Calculations on KSnH(100) surface (space group Ama2) (7.0 Å slab) with r²SCAN yield a computed lowest direct band-gap energy E_dir of 1.512 eV. With PBEsol, we obtain for MgZn₃S₃Se(112̄0) surface (space group P3m1) (3.9 Å slab) a computed lowest direct band-gap energy E_dir of 3.013 eV. With HSE06, we obtain for LiSrP(112̄0) surface (space group P6̄m2) (8.5 Å slab) a computed lowest direct band-gap energy E_dir of 1.009 eV. With PBEsol, we obtain for Rb₂AgCl₇ (space group C2/m) a computed lowest direct band-gap energy E_dir of 0.794 eV. With HSE06, we obtain for wurtzite-derived Mg₂SbN₃(110) surface (space group Cmc2₁) (10.2 Å slab) a computed lowest direct band-gap energy E_dir of 2.362 eV. With HSE06, we obtain for MgAg₂TiS₄(100) surface (space group I4̄) (5.6 Å slab) a computed lowest direct band-gap energy E_dir of 2.880 eV. Calculations on Li₂PbO₃(010) surface (space group C2/c) (9.3 Å slab) with HSEsol yield a computed lowest direct band-gap energy E_dir of 2.841 eV. Calculations on Li₂O(101) surface (space group P4₂/mnm) (12.4 Å slab) with HISS yield a computed lowest direct band-gap energy E_dir of 4.714 eV. Calculations on SrAg2Te2 (space group I4/mmm) with r²SCAN yield a computed lowest direct band-gap energy E_dir of 0.989 eV. Calculations on a freestanding sheet of gamma-H₄NBr (2-layer-thick film) with HSE06+D3 yield a computed lowest direct band-gap energy E_dir of 5.835 eV and a mh* (harmonic average over directions) of 7.297 m_0. Calculations on a film, in (110) orientation, of PbZrF₆ (approximately 9 Å thick, with H on the outermost F sites) with HSE03 yield a computed lowest direct band-gap energy E_dir of 3.913 eV. Calculations on YScN₂(110) surface (space group I4₁/amd) (16.6 Å slab) with AM05 yield a computed lowest direct band-gap energy E_dir of 0.604 eV. Calculations on Ca₂PF (space group Pmmn) with TPSS yield a computed lowest direct band-gap energy E_dir of 1.220 eV. Calculations on a freestanding sheet of Zr₃S₂Se₄ (space group C2/m) (2-layer-thick film) with HSE06+D3(BJ) yield a computed lowest direct band-gap energy E_dir of 1.406 eV and a mh* (harmonic average over directions) of 0.210 m_0. With HSE06, we obtain for SrLaGaO₄(100) surface (space group I4mm) (7.7 Å slab) a computed lowest direct band-gap energy E_dir of 4.066 eV. Calculations on RbScTe₂(112̄0) surface (space group R3̄m) (10.6 Å slab) with HISS yield a computed lowest direct band-gap energy E_dir of 2.107 eV. With HSE12s, we obtain for Al₅P₂As₂Sb (space group Cm) a computed lowest direct band-gap energy E_dir of 1.589 eV. With HSE06, we obtain for AgInS2 (space group Pna21) a computed lowest direct band-gap energy E_dir of 1.659 eV. Experimentally, AgInS2 (Pna21) has a band gap of 1.98 eV (300 K, polarized electroreflectance). Calculations on Sr₂HfSnO₆ (space group I4/m) with r²SCAN yield a computed lowest direct band-gap energy E_dir of 4.968 eV. With HSE06, we obtain for a film, in (101) orientation, of CaCl₂ (≈14-Å-thick layer) a computed lowest direct band-gap energy E_dir of 6.437 eV. With HISS, we obtain for MgCdSSe(110) surface (space group P4/mmm) (10.9 Å slab) a computed lowest direct band-gap energy E_dir of 2.211 eV. Calculations on Ca₂HfO₄(100) surface (space group Pbam) (11.4 Å slab) with r²SCAN yield a computed lowest direct band-gap energy E_dir of 3.026 eV. Calculations on PdSnSe₄ (space group C2/m) with HSE06+D3 yield a computed lowest direct band-gap energy E_dir of 0.995 eV. With r²SCAN, we obtain for In₂Al₂NP₃(112̄0) surface (space group P3m1) (3.8 Å slab) a computed lowest direct band-gap energy E_dir of 2.394 eV. Calculations on LaYO₃(101̄1) surface (space group R3̄) (9.8 Å slab) with HSE06 yield a computed lowest direct band-gap energy E_dir of 4.087 eV. With HSE06, we obtain for SrZrPI(112̄0) surface (space group R3m) (4.0 Å slab) a computed lowest direct band-gap energy E_dir of 0.399 eV. With HSE06, we obtain for the (11-20) surface of In5N3P2 (space group R3m) (5.6 Å film) a computed lowest direct band-gap energy E_dir of 1.357 eV. Calculations on CdSnSeTe (space group R3m) with r2SCAN+D3(BJ) yield a computed lowest direct band-gap energy E_dir of 0.432 eV. Calculations on RhAsTe (space group Pca21) with HSEsol yield a computed lowest direct band-gap energy E_dir of 1.435 eV. Calculations on CaMg₂PBi (space group P3m1) with HISS yield a computed lowest direct band-gap energy E_dir of 1.539 eV. With HSE06, we obtain for Cu₂GeS₂Se(010) surface (space group Imm2) (5.6 Å slab) a computed lowest direct band-gap energy E_dir of 1.233 eV. With GAM, we obtain for Pb₂Cd₂S₃Te(010) surface (space group Cm) (8.2 Å slab) (remark: doubtful: the cells may differ in a second way, such as a distortion that only some of them made, so their differences needn't come from the stated change) a computed lowest direct band-gap energy E_dir of 1.858 eV.